Calculated properties

[HSE06+D3] Bi3Te2Se [P-3m1], temperature: 300 (remark: without scattering by electrons; metallic, and in good metals electrons carry most of the heat; the lattice part leaves out scattering by electrons, so may be too high): lattice thermal conductivity (LTC) along the highest-LTC direction, HSE06-BTE, 300 K = 2.27 W m⁻¹ K⁻¹, average isotopically pure lattice thermal conductivity at 300 K (BTE, HSE06) = 1.85 W m⁻¹ K⁻¹, lattice thermal conductivity along the a axis at 300 K from the Boltzmann transport equation with HSE06 = 2.27 W m⁻¹ K⁻¹, κL along b at 300 K (BTE, HSE06) = 2.27 W m⁻¹ K⁻¹, HSE06 κph(300 K) along the crystallographic c axis from the Peierls–Boltzmann equation = 0.98 W m⁻¹ K⁻¹
[HSE] CuHg2AlTe4 [I-4], temperature: 300: lattice thermal conductivity (LTC) along the highest-LTC direction, HSE06-BTE, 300 K = 1.57 W m⁻¹ K⁻¹, average isotopically pure lattice thermal conductivity at 300 K (BTE, HSE06) = 1.52 W m⁻¹ K⁻¹, 4ph share of the total scattering rate of heat-carrying phonons at 300 K (HSE06 phonon BTE) = 23.5 %, phonon MFP at 50% of cumulative κL at 300 K from the HSE06 Boltzmann transport equation = 116.1 nm, lattice thermal conductivity along the a axis at 300 K from the Boltzmann transport equation with HSE06 = 1.49 W m⁻¹ K⁻¹, κL along b at 300 K (BTE, HSE06) = 1.49 W m⁻¹ K⁻¹
[HSE] MgCu2SiS4 [Pmn2_1]: lattice thermal conductivity (LTC) along the highest-LTC direction, HSE06-BTE, 300 K = 4.70 W m⁻¹ K⁻¹
[HSE] silver magnesium aluminum sulfide AgMg2AlS4 [Pmn2_1], temperature: 300: lattice thermal conductivity (LTC) along the highest-LTC direction, HSE06-BTE, 300 K = 3.33 W m⁻¹ K⁻¹, average isotopically pure lattice thermal conductivity at 300 K (BTE, HSE06) = 3.04 W m⁻¹ K⁻¹, 4ph share of the total scattering rate of heat-carrying phonons at 300 K (HSE06 phonon BTE) = 17.9 %, phonon MFP at 50% of cumulative κL at 300 K from the HSE06 Boltzmann transport equation = 110.6 nm, lattice thermal conductivity along the a axis at 300 K from the Boltzmann transport equation with HSE06 = 3.33 W m⁻¹ K⁻¹, κL along b at 300 K (BTE, HSE06) = 2.62 W m⁻¹ K⁻¹
[HSE] Y2CTe [P6_3/mmc], temperature: 300 (remark: without scattering by electrons; metallic, and in good metals electrons carry most of the heat; the lattice part leaves out scattering by electrons, so may be too high): lattice thermal conductivity (LTC) along the highest-LTC direction, HSE06-BTE, 300 K = 5.93 W m⁻¹ K⁻¹, average isotopically pure lattice thermal conductivity at 300 K (BTE, HSE06) = 5.52 W m⁻¹ K⁻¹, lattice thermal conductivity along the a axis at 300 K from the Boltzmann transport equation with HSE06 = 5.17 W m⁻¹ K⁻¹, κL along b at 300 K (BTE, HSE06) = 5.17 W m⁻¹ K⁻¹, HSE06 κph(300 K) along the crystallographic c axis from the Peierls–Boltzmann equation = 5.93 W m⁻¹ K⁻¹
[HSE] copper cadmium indium sulfide CuCd2InS4 [I-42m]: lattice thermal conductivity (LTC) along the highest-LTC direction, HSE06-BTE, 300 K = 8.41 W m⁻¹ K⁻¹, κL enhancement of the isotopically pure crystal over natural abundance at 300 K in HSE06 = 0.96 %
[HSE] PbTi2O6 [C2/m]: lattice thermal conductivity (LTC) along the highest-LTC direction, HSE06-BTE, 300 K = 6.84 W m⁻¹ K⁻¹
[HSE] yttrium zirconium oxide Y2ZrO5 [Pnma], temperature: 300: lattice thermal conductivity (LTC) along the highest-LTC direction, HSE06-BTE, 300 K = 1.76 W m⁻¹ K⁻¹, average isotopically pure lattice thermal conductivity at 300 K (BTE, HSE06) = 1.60 W m⁻¹ K⁻¹, 4ph share of the total scattering rate of heat-carrying phonons at 300 K (HSE06 phonon BTE) = 15.2 %, phonon MFP at 50% of cumulative κL at 300 K from the HSE06 Boltzmann transport equation = 6.3 nm, lattice thermal conductivity along the a axis at 300 K from the Boltzmann transport equation with HSE06 = 1.49 W m⁻¹ K⁻¹, κL along b at 300 K (BTE, HSE06) = 1.54 W m⁻¹ K⁻¹
[HSE] chalcopyrite GaCuTe2 [I-42d], temperature: 300: lattice thermal conductivity (LTC) along the highest-LTC direction, HSE06-BTE, 300 K = 10.32 W m⁻¹ K⁻¹, average isotopically pure lattice thermal conductivity at 300 K (BTE, HSE06) = 10.13 W m⁻¹ K⁻¹, 4ph share of the total scattering rate of heat-carrying phonons at 300 K (HSE06 phonon BTE) = 15.0 %, phonon MFP at 50% of cumulative κL at 300 K from the HSE06 Boltzmann transport equation = 158.4 nm, lattice thermal conductivity along the a axis at 300 K from the Boltzmann transport equation with HSE06 = 9.76 W m⁻¹ K⁻¹, κL along b at 300 K (BTE, HSE06) = 9.76 W m⁻¹ K⁻¹; vs expt.: thermal conductivity = 8 W/(m K) (polycrystal, 295 K, laser flash with Dulong-Petit heat capacity)
[HSE] InZn2SbO6 [R3]: lattice thermal conductivity (LTC) along the highest-LTC direction, HSE06-BTE, 300 K = 5.08 W m⁻¹ K⁻¹
[HSE] hafnium titanium nitride HfTiN2 [P6_3/mmc], temperature: 300, grain: 20 (remark: without scattering by electrons; metallic, and in good metals electrons carry most of the heat; the lattice part leaves out scattering by electrons, so may be too high): lattice thermal conductivity (LTC) along the highest-LTC direction, HSE06-BTE, 300 K = 45.93 W m⁻¹ K⁻¹, average isotopically pure lattice thermal conductivity at 300 K (BTE, HSE06) = 41.89 W m⁻¹ K⁻¹, lattice thermal conductivity along the a axis at 300 K from the Boltzmann transport equation with HSE06 = 45.93 W m⁻¹ K⁻¹, κL along b at 300 K (BTE, HSE06) = 45.93 W m⁻¹ K⁻¹, HSE06 κph(300 K) along the crystallographic c axis from the Peierls–Boltzmann equation = 25.73 W m⁻¹ K⁻¹
[HSE] CaSc4Si3O13 [P63], temperature: 300: lattice thermal conductivity (LTC) along the highest-LTC direction, HSE06-BTE, 300 K = 4.77 W m⁻¹ K⁻¹, average isotopically pure lattice thermal conductivity at 300 K (BTE, HSE06) = 3.57 W m⁻¹ K⁻¹, 4ph share of the total scattering rate of heat-carrying phonons at 300 K (HSE06 phonon BTE) = 8.8 %, phonon MFP at 50% of cumulative κL at 300 K from the HSE06 Boltzmann transport equation = 29.0 nm, lattice thermal conductivity along the a axis at 300 K from the Boltzmann transport equation with HSE06 = 2.92 W m⁻¹ K⁻¹, κL along b at 300 K (BTE, HSE06) = 2.92 W m⁻¹ K⁻¹
[HSE] cadmium platinum oxide CdPt3O6 [Cmmm], temperature: 300: lattice thermal conductivity (LTC) along the highest-LTC direction, HSE06-BTE, 300 K = 57.37 W m⁻¹ K⁻¹, average isotopically pure lattice thermal conductivity at 300 K (BTE, HSE06) = 45.32 W m⁻¹ K⁻¹, 4ph share of the total scattering rate of heat-carrying phonons at 300 K (HSE06 phonon BTE) = 6.8 %, phonon MFP at 50% of cumulative κL at 300 K from the HSE06 Boltzmann transport equation = 190.5 nm, lattice thermal conductivity along the a axis at 300 K from the Boltzmann transport equation with HSE06 = 42.26 W m⁻¹ K⁻¹, κL along b at 300 K (BTE, HSE06) = 32.67 W m⁻¹ K⁻¹
[HSE] barium scandium oxide Ba3Sc2O6 [I4/mmm]: lattice thermal conductivity (LTC) along the highest-LTC direction, HSE06-BTE, 300 K = 4.56 W m⁻¹ K⁻¹
[HSE] ZnAg2GeTe4 [I-4], temperature: 300: lattice thermal conductivity (LTC) along the highest-LTC direction, HSE06-BTE, 300 K = 1.61 W m⁻¹ K⁻¹, average isotopically pure lattice thermal conductivity at 300 K (BTE, HSE06) = 1.59 W m⁻¹ K⁻¹, 4ph share of the total scattering rate of heat-carrying phonons at 300 K (HSE06 phonon BTE) = 21.7 %, phonon MFP at 50% of cumulative κL at 300 K from the HSE06 Boltzmann transport equation = 84.7 nm, lattice thermal conductivity along the a axis at 300 K from the Boltzmann transport equation with HSE06 = 1.56 W m⁻¹ K⁻¹, κL along b at 300 K (BTE, HSE06) = 1.56 W m⁻¹ K⁻¹
[HSE] sodium tungsten nitride Na3WN3 [Cc]: lattice thermal conductivity (LTC) along the highest-LTC direction, HSE06-BTE, 300 K = 1.68 W m⁻¹ K⁻¹
[HSE] silver gallium aluminum sulfide Ag2GaAlS4 [I-4], temperature: 300: lattice thermal conductivity (LTC) along the highest-LTC direction, HSE06-BTE, 300 K = 1.37 W m⁻¹ K⁻¹, average isotopically pure lattice thermal conductivity at 300 K (BTE, HSE06) = 1.30 W m⁻¹ K⁻¹, 4ph share of the total scattering rate of heat-carrying phonons at 300 K (HSE06 phonon BTE) = 27.4 %, phonon MFP at 50% of cumulative κL at 300 K from the HSE06 Boltzmann transport equation = 40.9 nm, lattice thermal conductivity along the a axis at 300 K from the Boltzmann transport equation with HSE06 = 1.37 W m⁻¹ K⁻¹, κL along b at 300 K (BTE, HSE06) = 1.37 W m⁻¹ K⁻¹
[HSE] chalcopyrite SnZnP2: lattice thermal conductivity (LTC) along the highest-LTC direction, HSE06-BTE, 300 K = 38.86 W m⁻¹ K⁻¹, κL enhancement of the isotopically pure crystal over natural abundance at 300 K in HSE06 = 12.7 %
[HSE] Zn4Se3S [P-43m], temperature: 300: lattice thermal conductivity (LTC) along the highest-LTC direction, HSE06-BTE, 300 K = 15.90 W m⁻¹ K⁻¹, average isotopically pure lattice thermal conductivity at 300 K (BTE, HSE06) = 16.58 W m⁻¹ K⁻¹, 4ph share of the total scattering rate of heat-carrying phonons at 300 K (HSE06 phonon BTE) = 13.0 %, phonon MFP at 50% of cumulative κL at 300 K from the HSE06 Boltzmann transport equation = 194.3 nm, lattice thermal conductivity along the a axis at 300 K from the Boltzmann transport equation with HSE06 = 15.90 W m⁻¹ K⁻¹, κL along b at 300 K (BTE, HSE06) = 15.90 W m⁻¹ K⁻¹
[HSE] niobium vanadium oxide NbVO5 [P4/n], temperature: 300: lattice thermal conductivity (LTC) along the highest-LTC direction, HSE06-BTE, 300 K = 6.51 W m⁻¹ K⁻¹, average isotopically pure lattice thermal conductivity at 300 K (BTE, HSE06) = 5.24 W m⁻¹ K⁻¹, 4ph share of the total scattering rate of heat-carrying phonons at 300 K (HSE06 phonon BTE) = 13.7 %, phonon MFP at 50% of cumulative κL at 300 K from the HSE06 Boltzmann transport equation = 20.5 nm, lattice thermal conductivity along the a axis at 300 K from the Boltzmann transport equation with HSE06 = 6.51 W m⁻¹ K⁻¹, κL along b at 300 K (BTE, HSE06) = 6.51 W m⁻¹ K⁻¹
[HSE] Cu2ZnSnS4 [I-4], temperature: 300: lattice thermal conductivity (LTC) along the highest-LTC direction, HSE06-BTE, 300 K = 8.91 W m⁻¹ K⁻¹, average isotopically pure lattice thermal conductivity at 300 K (BTE, HSE06) = 8.59 W m⁻¹ K⁻¹, 4ph share of the total scattering rate of heat-carrying phonons at 300 K (HSE06 phonon BTE) = 18.0 %, phonon MFP at 50% of cumulative κL at 300 K from the HSE06 Boltzmann transport equation = 261.1 nm, lattice thermal conductivity along the a axis at 300 K from the Boltzmann transport equation with HSE06 = 8.33 W m⁻¹ K⁻¹, κL along b at 300 K (BTE, HSE06) = 8.33 W m⁻¹ K⁻¹; vs expt.: thermal conductivity = 4.72 W/(m K) (300 K)
[HSE] Ba3Lu4O9 [R3]: lattice thermal conductivity (LTC) along the highest-LTC direction, HSE06-BTE, 300 K = 1.64 W m⁻¹ K⁻¹
[HSE] thallium platinum selenide TlPt2Se3 [P-3m1]: lattice thermal conductivity (LTC) along the highest-LTC direction, HSE06-BTE, 300 K = 3.26 W m⁻¹ K⁻¹
[HSE] 1:2 ordered perovskite Ta2MgBa3O9, temperature: 300: lattice thermal conductivity (LTC) along the highest-LTC direction, HSE06-BTE, 300 K = 5.87 W m⁻¹ K⁻¹, average isotopically pure lattice thermal conductivity at 300 K (BTE, HSE06) = 5.61 W m⁻¹ K⁻¹, 4ph share of the total scattering rate of heat-carrying phonons at 300 K (HSE06 phonon BTE) = 7.0 %, phonon MFP at 50% of cumulative κL at 300 K from the HSE06 Boltzmann transport equation = 23.9 nm, lattice thermal conductivity along the a axis at 300 K from the Boltzmann transport equation with HSE06 = 5.87 W m⁻¹ K⁻¹, κL along b at 300 K (BTE, HSE06) = 5.87 W m⁻¹ K⁻¹
[HSE] rhombohedral NbLiO3 [R3c], temperature: 300: lattice thermal conductivity (LTC) along the highest-LTC direction, HSE06-BTE, 300 K = 4.95 W m⁻¹ K⁻¹, average isotopically pure lattice thermal conductivity at 300 K (BTE, HSE06) = 4.04 W m⁻¹ K⁻¹, 4ph share of the total scattering rate of heat-carrying phonons at 300 K (HSE06 phonon BTE) = 8.0 %, phonon MFP at 50% of cumulative κL at 300 K from the HSE06 Boltzmann transport equation = 10.6 nm, lattice thermal conductivity along the a axis at 300 K from the Boltzmann transport equation with HSE06 = 3.57 W m⁻¹ K⁻¹, κL along b at 300 K (BTE, HSE06) = 3.57 W m⁻¹ K⁻¹; vs expt.: thermal conductivity = 4.5 W/(m K) (single crystal, in the basal plane, 300 K)
[HSE] CaFe2O4-type Co2CaO4, temperature: 300: lattice thermal conductivity (LTC) along the highest-LTC direction, HSE06-BTE, 300 K = 52.17 W m⁻¹ K⁻¹, average isotopically pure lattice thermal conductivity at 300 K (BTE, HSE06) = 30.30 W m⁻¹ K⁻¹, 4ph share of the total scattering rate of heat-carrying phonons at 300 K (HSE06 phonon BTE) = 2.4 %, phonon MFP at 50% of cumulative κL at 300 K from the HSE06 Boltzmann transport equation = 58.8 nm, lattice thermal conductivity along the a axis at 300 K from the Boltzmann transport equation with HSE06 = 18.31 W m⁻¹ K⁻¹, κL along b at 300 K (BTE, HSE06) = 52.17 W m⁻¹ K⁻¹
[HSE] strontium magnesium tungsten oxide Sr2MgWO6 [I4/m], temperature: 300: lattice thermal conductivity (LTC) along the highest-LTC direction, HSE06-BTE, 300 K = 2.52 W m⁻¹ K⁻¹, average isotopically pure lattice thermal conductivity at 300 K (BTE, HSE06) = 2.26 W m⁻¹ K⁻¹, 4ph share of the total scattering rate of heat-carrying phonons at 300 K (HSE06 phonon BTE) = 21.7 %, phonon MFP at 50% of cumulative κL at 300 K from the HSE06 Boltzmann transport equation = 1.7 nm, lattice thermal conductivity along the a axis at 300 K from the Boltzmann transport equation with HSE06 = 2.09 W m⁻¹ K⁻¹, κL along b at 300 K (BTE, HSE06) = 2.09 W m⁻¹ K⁻¹
[HSE] manganese tantalum oxide MnTaO4 [P-1], temperature: 300 (remark: without scattering by spins): lattice thermal conductivity (LTC) along the highest-LTC direction, HSE06-BTE, 300 K = 10.54 W m⁻¹ K⁻¹, average isotopically pure lattice thermal conductivity at 300 K (BTE, HSE06) = 7.83 W m⁻¹ K⁻¹, lattice thermal conductivity along the a axis at 300 K from the Boltzmann transport equation with HSE06 = 8.34 W m⁻¹ K⁻¹, κL along b at 300 K (BTE, HSE06) = 8.92 W m⁻¹ K⁻¹, HSE06 κph(300 K) along the crystallographic c axis from the Peierls–Boltzmann equation = 5.75 W m⁻¹ K⁻¹
[HSE] lanthanum thulium oxide LaTmO3 [Pnma]: lattice thermal conductivity (LTC) along the highest-LTC direction, HSE06-BTE, 300 K = 2.33 W m⁻¹ K⁻¹
[HSE] CaPbTe2 [P4/mmm], temperature: 300: lattice thermal conductivity (LTC) along the highest-LTC direction, HSE06-BTE, 300 K = 2.42 W m⁻¹ K⁻¹, average isotopically pure lattice thermal conductivity at 300 K (BTE, HSE06) = 2.32 W m⁻¹ K⁻¹, 4ph share of the total scattering rate of heat-carrying phonons at 300 K (HSE06 phonon BTE) = 20.8 %, phonon MFP at 50% of cumulative κL at 300 K from the HSE06 Boltzmann transport equation = 7.5 nm, lattice thermal conductivity along the a axis at 300 K from the Boltzmann transport equation with HSE06 = 2.24 W m⁻¹ K⁻¹, κL along b at 300 K (BTE, HSE06) = 2.24 W m⁻¹ K⁻¹
[HSE] potassium thulium oxide KTmO2 [R-3m]: lattice thermal conductivity (LTC) along the highest-LTC direction, HSE06-BTE, 300 K = 12.87 W m⁻¹ K⁻¹
[HSE] zircon-type VScO4, temperature: 300: lattice thermal conductivity (LTC) along the highest-LTC direction, HSE06-BTE, 300 K = 3.54 W m⁻¹ K⁻¹, average isotopically pure lattice thermal conductivity at 300 K (BTE, HSE06) = 3.52 W m⁻¹ K⁻¹, 4ph share of the total scattering rate of heat-carrying phonons at 300 K (HSE06 phonon BTE) = 16.1 %, phonon MFP at 50% of cumulative κL at 300 K from the HSE06 Boltzmann transport equation = 2.6 nm, lattice thermal conductivity along the a axis at 300 K from the Boltzmann transport equation with HSE06 = 3.54 W m⁻¹ K⁻¹, κL along b at 300 K (BTE, HSE06) = 3.54 W m⁻¹ K⁻¹